Computed values

| formula | space group | method | remark | formation energy from the elements [eV per atom] | experiment |
|---|---|---|---|---|---|
| BaBi2Al2O7 | R32 | r2SCAN-L | - | -2.40 | - |
| Sc2CuAgTe4 (scandium copper silver telluride) | No. 46 | r²SCAN | - | -0.91 | - |
| SnPbSTe | No. 11 | r²SCAN | - | -0.44 | - |
| LaZrP2 (lanthanum zirconium phosphide) | No. 166 | GGA-PBEsol | - | -1.50 | - |
| bismuth oxyselenide (Bi2O2Se) | No. 139 | MACE-MPA-0 (machine-learned potential) | - | -1.10 | formation enthalpy = -437.7 kJ/mol (298 K, temperature dependence of measured decomposition pressure) |
| NaUO4 | R-3m | SevenNet-l3i5 (machine-learned potential) | - | -2.44 | - |
| Cs2ScCl5 (cesium scandium chloride) | No. 123 | HSE | - | -2.27 | - |
| Au2BiScSe4 (gold bismuth scandium selenide) | No. 38 | vdW-DF-cx | - | -0.39 | - |
| C10H8I2N2Ni | No. 15 | MACE-MPA-0 (machine-learned potential) | doubtful: it includes the strain energy of another functional's geometry | -0.09 | - |
| Cu2CdHfSe4 (copper cadmium hafnium selenide) | No. 1 | r²SCAN | - | -0.66 | - |
| TiNiSi3 (titanium nickel silicide) | No. 65 | GGA-PBEsol | - | -0.50 | - |
| In3AuP2Te2 | No. 115 | LDA | - | -0.09 | - |
| CaPb2Nb3O9 (calcium lead niobium oxide) | No. 164 | MACE-MPA-0 (machine-learned potential) | - | -2.32 | - |
| Sn2HfSiO8 | No. 59 | GGA-PBEsol | - | -2.42 | - |
| Pb3CdS4 (lead cadmium sulfide) | No. 38 | LDA | doubtful: it includes the strain energy of another functional's geometry | -0.52 | - |
| Li2MgCl4 (lithium magnesium chloride) | No. 65 | GGA-PBEsol | - | -1.91 | - |